DFT results

rhombohedral BiKSe2 in R-3m was studied in r²SCAN, where its cell volume per atom equals 30.5 Å³ per atom. In the lab, it shows a volume of 30.22 Å³/atom (298 K, diffraction). Within GGA-PBE, corundum-type rhodium(III) oxide is found to have a cell volume per atom of 10.8 Å³ per atom. tetragonal PbLi2GeS4 in I-42m was studied in MS2, where its cell volume per atom equals 20.6 Å³ per atom. Within AM05, hexagonal lutetium manganite in P63cm is found to have a cell volume per atom of 11.7 Å³ per atom. In experiments on LuMnO3 (P63cm), the volume is 11.98 Å³/atom (diffraction). Within vdW-DF-cx, CuP2 in P21/c is found to have a cell volume per atom of 15.8 Å³ per atom. As measured, CuP2 (P21/c) has a volume of 16.14 Å³/atom (diffraction). Within RPBE, B11 TiAg in P4/nmm is found to have a cell volume per atom of 18.1 Å³ per atom. Experimentally, TiAg (P4/mmm) has a volume of 17.17 Å³/atom (diffraction). monoclinic zirconium triselenide in P21/m was studied in r2SCAN0, where its cell volume per atom equals 24.9 Å³ per atom. In the lab, ZrSe3 (P21/m) shows a volume of 23.74 Å³/atom (diffraction). Within PBE0, cubic Pt3Li2B in P4332 is found to have a cell volume per atom of 13.0 Å³ per atom. In experiments on it, the volume is 12.84 Å³/atom (diffraction).